First-principles data

Calculations on the (001) face of Tl2Hg3Te4 [C2/c] with r2SCAN+rVV10 yield a semi-local DFT electron affinity (EA) of 3.74 eV and an ionization potential (semilocal DFT) of 4.70 eV.
Calculations on the (010) face of huanzalaite (MgWO4) with r2SCAN+rVV10 yield a semi-local DFT electron affinity (EA) of 3.50 eV and an ionization potential (semilocal DFT) of 7.29 eV.
With r²SCAN, we obtain for the (112) face of tetragonal LiYF4 (remark: about 0.5 eV more on a face of like energy) a semi-local DFT electron affinity (EA) of 0.61 eV and an ionization potential (semilocal DFT) of 9.49 eV.
With r2SCAN+rVV10, we obtain for the (001) surface of stannite Cu2ZnGeSe4 [I-42m] a semi-local DFT electron affinity (EA) of 4.58 eV and an ionization potential (semilocal DFT) of 4.69 eV.
With r2SCAN+rVV10, we obtain for the (110) face of cubic perovskite SrTiO3 a semi-local DFT electron affinity (EA) of 4.17 eV and an ionization potential (semilocal DFT) of 6.44 eV. In the lab, SrTiO3 (Pm-3m) shows an electron affinity of 3.9 eV. In the lab, SrTiO3 (cubic perovskite, Pm-3m) shows an ionisation energy of 7.5 eV ((001) face, photoelectron spectroscopy).
Calculations on the (110) surface of inverse trirutile Cr2WO6 [P42/mnm] with r2SCAN+rVV10 yield a semi-local DFT electron affinity (EA) of 5.55 eV and an ionization potential (semilocal DFT) of 6.72 eV.
With r²SCAN, we obtain for the (100) face of perovskite LaLuO3 a semi-local DFT electron affinity (EA) of 0.91 eV and an ionization potential (semilocal DFT) of 5.60 eV.
Calculations on the (100) surface of NdLuO3 [Pnma] with r2SCAN+rVV10 (remark: about 0.3 eV more on a face of like energy; 4f levels left out) yield a semi-local DFT electron affinity (EA) of 0.71 eV and an ionization potential (semilocal DFT) of 5.72 eV.
Calculations on the (001) face of ordered Sb2Se0.75S2.25 [P-1] with r2SCAN+rVV10 yield a semi-local DFT electron affinity (EA) of 4.04 eV and an ionization potential (semilocal DFT) of 5.34 eV.
With r2SCAN+rVV10, we obtain for the (11-2) face of yavapaiite-type SrGe(PO4)2 [C2/m] a semi-local DFT electron affinity (EA) of 3.01 eV and an ionization potential (semilocal DFT) of 8.28 eV.
With r²SCAN, we obtain for the (101) face of Cs3OCl [Pnma] a semi-local DFT electron affinity (EA) of -0.20 eV and an ionization potential (semilocal DFT) of 2.03 eV.
With r2SCAN+rVV10, we obtain for the (110) face of Rb2SnO2S [Cmcm] (remark: about 0.6 eV less on a face of like energy) a semi-local DFT electron affinity (EA) of 1.05 eV and an ionization potential (semilocal DFT) of 3.81 eV.